W$_{2}$MoVS$_{8}$ (space group Pmm2, orthorhombic), Al$_{\mathrm{W}}$ (site 2 of 2), substituted fraction x = 1/4 by PBE+D3(BJ) → cell parameter a 3.173 Å, lattice constant b 11.90 Å, c-axis lattice parameter 5.486 Å, average distance from the dopant site to its 6 nearest neighbors 2.402 Å, per-atom volume change ΔV/V$_{0}$ 1.129 %
Co3Ga (space group P63/mmc), (0001) surface, 8.1 Å film by PBEsol → net spin moment 1.06 μB/atom
In$_{2}$GaP$_{3}$ (space group P3m1, trigonal), neutral V$_{\mathrm{P}}$ (next to 1 Ga and 3 In), +0.5% biaxial strain in the (0001) plane (cubic {111}), 24-atom supercell by PBE (remark: doubtful) → net spin magnetic moment per cell 0.398 μB, largest local spin magnetic moment μ$_{spin}$ 0.086 μB
L10 FePt (space group P4/mmm, tetragonal), (110) face, 11.4 Å thick film by PBE → net spin moment 1.65 μB/atom
Mo$_{4}$AlS$_{8}$ (space group I$\bar{4}$m2, tetragonal), Sb$_{\mathrm{S}}$ (3-fold site), substituted fraction x = 1/16 by PBEsol → near-Fermi-level density of states (DOS, window half-width ≈ 0.4 eV) 0.467 states/eV per atom
Ta$_{2}$O$_{5}$ (space group Pmmn, orthorhombic) by SevenNet-0 (machine-learned potential) → volume per atom 14.2 Å³ per atom; vs lab value: Ta2O5 (Pmmm): volume = 12.73 Å³/atom (diffraction)
TaTi$_{2}$C$_{2}$Si (space group P$\bar{6}$m2, hexagonal) by r2SCAN → near-Fermi-level density of states (DOS, window half-width ≈ 0.4 eV) 0.354 states/eV per atom
LiBiO$_{3}$ (space group R$\bar{3}$c, rhombohedral), (11$\bar{2}$0) face, 10.9 Å thick film by HSE06@PBE → theoretical minimum direct energy gap 1.075 eV; vs lab value: bulk LiBiO3 (Pccn): optical gap = 1.8 eV (diffuse reflectance)
Ge₃SSeTe (space group Cm, No. 8), (010) facet, thickness t = 6.0 Å by PBE → ionization energy 5.02 eV
YScInN3 (space group I4mm) by PBE (remark: without LO-TO splitting) → highest Γ-point phonon frequency 561 cm^-1
Cs$_{2}$MnNiI$_{6}$ (space group P$\bar{3}$m1, trigonal), neutral V$_{\mathrm{I}}$, supercell size: 30 atoms by B3LYP → theoretical E$_{LUMO}$ − E$_{HOMO}$ 0.620 eV, net spin magnetic moment per cell 10 μB, largest local spin magnetic moment μ$_{spin}$ 4.463 μB
NaLaO$_{2}$ (space group I4$_{1}$/amd, tetragonal), (110) face, 8.5 Å thick film by HSEsol → E$_{vac}$ − E$_{CBM}$ 1.46 eV
Bi$_{2}$Sb$_{2}$SeTe$_{5}$, neutral V$_{\mathrm{Bi}}$ in a sheet, relative to the pure elements, supercell of 20 atoms by PET-OMat-S (machine-learned potential) → formation enthalpy 1.66 eV
AgCuAl, film, in (100) orientation,, approx. thickness 8 Å, Ir instead of the outermost Ag by PBE → electron work function 4.45 eV
Mg3P2 (space group P-3m1), (11-20) surface, 6.2 Å film by PBEsol → theoretical minimum direct energy gap 0.660 eV; vs lab value: bulk Mg3P2 (Ia-3): band gap = 1.6 eV (approximate value)
PbSn (space group Pmma), (100) surface, 4.7 Å film by PBE+SOC → electron work function 4.02 eV
Al$_{3}$In$_{3}$WO$_{12}$ (space group R3, rhombohedral) by PBEsol → volume per atom 11.0 Å³ per atom
Mn$_{3}$Sn (space group P6$_{3}$/mmc, hexagonal) by PBE → cell parameter a 5.448 Å, c-axis lattice parameter 4.314 Å, volumetric mass density 8.492 g/cc, average nearest-neighbor distance 2.529 Å, minimum distance between any two atoms 2.463 Å; vs lab value: a = 5.66, c = 4.52 Å (Ni3Sn (D0_19) type, single-phase alloy near 21.4 at.% Sn, X-ray diffraction)
InAlN$_{2}$ (space group I$\bar{4}$2d, tetragonal), (110) face, 9.9 Å thick film by HSE06 → ionization energy 6.01 eV
1T-HfS2 (space group P-3m1), sheet, 2 layers by rev-vdW-DF2 → E$_{vac}$ − E$_{CBM}$ 5.36 eV
Ge$_{2}$SiN$_{4}$ (space group Pm, monoclinic) by PBEsol+D3 → theoretical width of the largest electronic gap close to E$_{F}$ 2.723 eV, theoretical E$_{LUMO}$ − E$_{HOMO}$ 2.723 eV
GaAl$_{5}$N$_{6}$ (space group P3m1, trigonal) by PBE → theoretical width of the largest electronic gap close to E$_{F}$ 3.309 eV, theoretical E$_{LUMO}$ − E$_{HOMO}$ 3.309 eV
GaAlP$_{2}$ (space group P3m1, trigonal), (11$\bar{2}$0) face, 3.9 Å thick film by PET-OMat-S (machine-learned potential) → surface formation energy 0.62 J m-2
ZrO2 (space group P42/nmc), N substituting for O, 1 in 16 by PBEsol → average distance from the dopant site to its 2 nearest neighbors 2.132 Å